With r2SCAN meta-GGA, we obtain for Ta₁₂RhAuSb₂ (Pmm2) ((001) in-plane biaxial strain of +0.8%) an atomic volume of 18.1 Å3/atom.
Calculations on Ag₂SnSiTe₄ (P1) with GGA-PBEsol yield an atomic volume of 29.9 Å3/atom.
Calculations on Mg₂Hg₂ZnTe₅ (R3m) with HSE06 hybrid DFT yield an atomic volume of 33.4 Å3/atom.
With SevenNet-l3i5+D3(BJ) (machine-learned potential), we obtain for Hf₂ZrSnS₈ (P2) an atomic volume of 22.0 Å3/atom.
Calculations on In5BN5As (Cm) with SevenNet-0 (machine-learned potential) (remark: doubtful: the cells may differ in a second way, such as a distortion that only some of them made, so their differences needn't come from the stated change) yield an atomic volume of 17.0 Å3/atom.
Calculations on SrRh₂O₆ (P3̄1m) with r²SCAN-L (remark: doubtful) yield an atomic volume of 13.8 Å3/atom.
Calculations on HgMgSe2 (Pmmn) with r²SCAN+rVV10 yield an atomic volume of 27.0 Å3/atom.
Calculations on Rb₂AgLuF₆ (Fm3̄m) with SCAN+rVV10 yield an atomic volume of 18.0 Å3/atom.
With rev-vdW-DF2, we obtain for TiNbSe₂Te₂ (C2/m) an atomic volume of 24.6 Å3/atom.
Calculations on MoCo (R3̄m) with PET-OMat-S (machine-learned potential) (remark: not the ground state) yield an atomic volume of 13.3 Å3/atom.
With r²SCAN+rVV10, we obtain for TaMn₂Ga (Fm3̄m) an atomic volume of 14.3 Å3/atom.
Calculations on ZnHgAs₂P₂ (P1) (67% unlike-species pairs, C2 ordering) with PET-MAD-S 1.6 (machine-learned potential) yield an atomic volume of 22.4 Å3/atom.
With GGA-PBEsol, we obtain for IrTl2BiO8 (Cmmm) (remark: doubtful) an atomic volume of 13.7 Å3/atom.
Calculations on MgSnF6 (Fm-3m) with GGA-PBEsol yield an atomic volume of 15.5 Å3/atom.
Calculations on HfTiCSi (R3m) with r2SCAN meta-GGA yield an atomic volume of 14.3 Å3/atom.
With GGA-PBEsol, we obtain for TaNb₄C₅ (R3̄m) (at a pressure of 6 GPa) an atomic volume of 10.8 Å3/atom.
Calculations on PtV2S6 (C2/m) (+2% uniaxial strain along [010]) with r²SCAN+D3(BJ) yield an atomic volume of 17.6 Å3/atom.
Calculations on Mg₃AlB₈ (P6/mmm) with GGA-PBEsol yield an atomic volume of 9.2 Å3/atom.
Calculations on LaAgSeSO₈ (P3m1) with HSE06 hybrid DFT yield an atomic volume of 16.0 Å3/atom.
Calculations on SiP (R3̄m) with r²SCAN+D3(BJ) yield an atomic volume of 20.2 Å3/atom. When SiP (Cmc21) is measured, the volume is 20.64 Å³/atom (293 K, diffraction).
With GGA-PBEsol, we obtain for YScCTe (P63mc) an atomic volume of 19.6 Å3/atom.
Calculations on MnPt3Ni12 (P4/mmm) with HSE06 hybrid DFT yield an atomic volume of 12.4 Å3/atom.
With PET-OMat-S (machine-learned potential), we obtain for Ni₂Cu (P3̄m1) an atomic volume of 11.0 Å3/atom.
With GGA-PBEsol, we obtain for PbZnOTe (P6₃mc) an atomic volume of 22.6 Å3/atom.